PET-OMAD-S+D3(BJ) (machine-learned potential) gives PdPtS4Cl4 [P-1] a volume per atom of 19.2 Å3/atom.

DFT (LDA) predicts that lithium sodium molybdenum oxide (LiNaMoO4) [I-4] has a volume per atom of 15.2 Å3/atom.

r²SCAN+SOC gives Hf2Ta2CN3 [P3m1] a volume per atom of 11.2 Å3/atom.

PET-OMat-S (machine-learned potential) gives intermetallic CoCu5 [Cmmm] a volume per atom of 11.7 Å3/atom.

As measured, V2O5 (Pmmn) has a volume of 12.80 Å³/atom (292 K, diffraction). PET-OMAD-S+D3(BJ) (machine-learned potential) predicts that β-V2O5 has a volume per atom of 10.9 Å3/atom.

In the lab, NaSnN (P63mc) shows a volume of 17.44 Å³/atom (220 K, diffraction). r²SCAN+D3(BJ) predicts that sodium tin nitride (NaSnN) [P63mc] has a volume per atom of 17.0 Å3/atom.

PET-OMAD-S (machine-learned potential) predicts that tin phosphide (SnP2) [Pa-3] has a volume per atom of 20.8 Å3/atom.

As measured, unstrained AgInSe2 (I-42d) has a volume of 27.00 Å³/atom (diffraction). hybrid DFT (HSE06) gives chalcopyrite AgInSe2 [I-42d] (+0.5% biaxial strain in the (110) plane) a volume per atom of 28.4 Å3/atom.

DFT (r2SCAN) predicts that Sr2AsI [R-3m] has a volume per atom of 36.2 Å3/atom.

Experiment gives unstrained CdS (P63mc) a volume of 25.12 Å³/atom (diffraction). optB86b-vdW predicts that wurtzite CdS [P63mc] (-2.25% uniaxial strain along [1-100]) has a volume per atom of 25.3 Å3/atom.

r²SCAN+SOC gives Ca4BiTeSBr [I-4m2] a volume per atom of 29.8 Å3/atom.

DFT (PBEsol) predicts that magnesium zinc mercury oxide (MgZnHgO3) [P2/m] (+2% uniaxial strain along [001]) has a volume per atom of 11.8 Å3/atom.